{"compound": "AlGaS₃", "space_group": "Cc", "system": "-0.75% biaxial strain in the (001) plane", "method": "r2SCAN", "volume [Å³ per atom]": 22}
{"compound": "HfMoNb2N4", "space_group": "Pmm2", "system": "on the lattice of HfZrNb2N4", "method": "PBEsol", "mean distance to the nearest neighbour [Å]": 2.213, "mean distance from the Mo site to its 6 nearest neighbours [Å]": 2.217}
{"compound": "wurtzite gallium arsenide", "experimental value": "GaAs (phase not stated): electron mass 0.067 m_e (isotropic)", "method": "r2SCAN", "electron effective mass [electron masses]": 0.05}
{"compound": "K2Hg3Ge2S8", "space_group": "C2", "method": "PW91", "calculated smallest direct gap [eV]": 2.004}
{"compound": "body-centered cubic niobium", "system": "+1.5% biaxial strain in the (001) plane", "experimental value": "unstrained Nb (Im-3m): volume 18.56 Å³/atom (diffraction)", "method": "PBEsol", "volume [Å³ per atom]": 18}
{"compound": "Al₂Cs₂O₃S", "space_group": "R3̄m", "system": "+1.5% biaxial strain in the (0001) plane", "method": "LDA", "hole mass (harmonic mean over directions) [m_e]": 1.786}
{"compound": "ordered Ta₀.₂Nb₀.₈N", "space_group": "Amm2", "system": "-0.8% biaxial strain in the (001) plane", "method": "PBEsol", "volume [Å³ per atom]": 11}
{"compound": "N₅Nb₃V₂", "space_group": "C2/m", "method": "RPBE", "remark": "not the ground state", "density of states within about 0.2 eV of the Fermi level [states/eV per atom]": 0.607, "spin polarisation near the Fermi level [%]": 29.51, "largest spin moment on one atom [μB]": 1.067}
{"compound": "As₅In₆P", "space_group": "Pm", "system": "+4.5% shear strain between [001] and [100]", "method": "r2SCAN", "energy relative to the unstrained cell [meV/atom]": 4.437, "shear stress [GPa]": 1.122}
{"compound": "Ag3In3AuSb", "space_group": "Pmm2", "method": "PBEsol", "formation energy [eV per atom]": 0.0}
{"compound": "Gd5Zn2Sn", "space_group": "I4/mcm", "method": "PBE+U", "magnetic moment [μB per atom]": 4.8}
{"compound": "cubic strontium stannate", "space_group": "Pm3̄m", "system": "at 10 GPa", "method": "MS2", "electron effective mass [electron masses]": 0.24}
{"compound": "Pb₆SSe₃Te₂", "space_group": "Pm", "system": "+3% uniaxial strain along [001], other dimensions held", "method": "GFN1-xTB (tight binding)", "energy relative to the unstrained cell [meV/atom]": 7.446, "uniaxial stress, positive in tension [GPa]": 2.167}
{"compound": "InN₅Sc₃Y", "space_group": "Imm2", "system": "at 5 GPa", "method": "r2SCAN", "longest distance from N to its first shell of neighbours [Å]": 2.371, "change in volume [%]": -2.416}
{"compound": "AlGaSb2", "space_group": "P-4m2", "method": "LDA", "density [g/cm³]": 5.029, "mean distance to the nearest neighbour [Å]": 2.629, "lattice constant a [Å]": 4.300, "lattice constant c [Å]": 6.075, "mean distance from the Sb site to its 4 nearest neighbours [Å]": 2.632}
{"compound": "MnNiSe₂", "space_group": "R3̄m", "method": "PBEsol", "remark": "doubtful", "formation energy [eV per atom]": -0.2}